DFT results

KInTe2 (I4/mcm) | GGA-PBEsol | θD^el 155.8 K
aluminum nitride | GGA-PBEsol | θD^el 917.3 K [experimental value: Debye temperature = 950 K]
W2GeSi (P-6m2) | r²SCAN | θD^el 406.4 K
TaHfC2 (P-3m1) | DFT-LDA | θD^el 521.2 K
RuCoAl2 (P4/mmm) | GGA-PBE | θD^el 558.4 K
boron antimonide (F-43m) | PET-OMAD-S (machine-learned potential) | θD^el 426.8 K
TaCoCuAl (P4mm) | GGA-PBEsol | θD^el 405.5 K
Ca4SO3 (Pm-3m) | PET-MAD-S 1.6 (machine-learned potential) | θD^el 604.3 K
NaCl-type tin antimonide | PBE+rVV10L | θD^el 212.0 K [experimental value: SnSb (rhombohedral, incommensurately modulated superlattice, R-3m): Debye temperature = 208 K (calorimetric, specific heat)]
AuBaAs (P-6m2) | GGA-PBEsol | θD^el 216.2 K
TiWIrAl (F-43m) | r²SCAN | θD^el 350.0 K
hexagonal lithium phosphide (P6_3/mmc) | GGA-PBEsol | θD^el 655.5 K
HgBeS2 (R3m) | DFT-LDA | θD^el 279.5 K
hcp metallic lead (P6_3/mmc) | GGA-PBEsol | θD^el 106.6 K [experimental value: Pb (phase not stated): Debye temperature = 105 K (low temperature limit)]
RuCoGa2 (P4/mmm) | GGA-PBE | θD^el 426.4 K
CdZn2SSe2 (I-4m2) | GGA-PBE | θD^el 249.5 K
petříčekite (copper diselenide) | GGA-PBEsol | θD^el 265.1 K [experimental value: CuSe2 (Pa-3): Debye temperature = 250 K (calorimetric, low-temperature specific heat)]
Al2NP (Pmc21) | PET-OMat-S (machine-learned potential) | θD^el 650.5 K
MgZnTe2 (R3m) | GGA-PBEsol | θD^el 198.2 K
MgZn2SSe2 (I-4m2) | GGA-PBEsol | θD^el 275.9 K
rock-salt lanthanum monosulfide (Fm-3m) | r²SCAN | θD^el 311.5 K [experimental value: Debye temperature = 276 K (calorimetric, low-temperature specific heat)]
TaRhAl2 (P4/mmm) | GGA-PBEsol | θD^el 386.1 K
layered LiRhO2 (R-3m) | PET-OMAD-S (machine-learned potential) | θD^el 438.1 K
GaScAl2N4 (R-3m) | GGA-PBEsol | θD^el 908.2 K
B2 MgAu (Pm-3m) | GGA-PBEsol | θD^el 224.4 K
AlBNSb (R3m) | GGA-PBEsol | θD^el 465.8 K
copper | GGA-PBEsol | θD^el 378.6 K [experimental value: Debye temperature = 343 K (fcc)]
In2PSb (P3m1) | GGA-PBEsol | θD^el 223.6 K
AlYO3 (P3m1) | GGA-PBEsol | θD^el 400.1 K
MoVC (P3m1) | r²SCAN | θD^el 660.8 K
thallium(I) iodide (Cmcm) | GGA-PBEsol | θD^el 104.2 K [experimental value: Debye temperature = 103 K (polycrystal, calorimetric, specific heat at 1.7-20 K)]
platinum | GGA-PBEsol | θD^el 236.7 K [experimental value: Debye temperature = 226 K (from elastic constants)]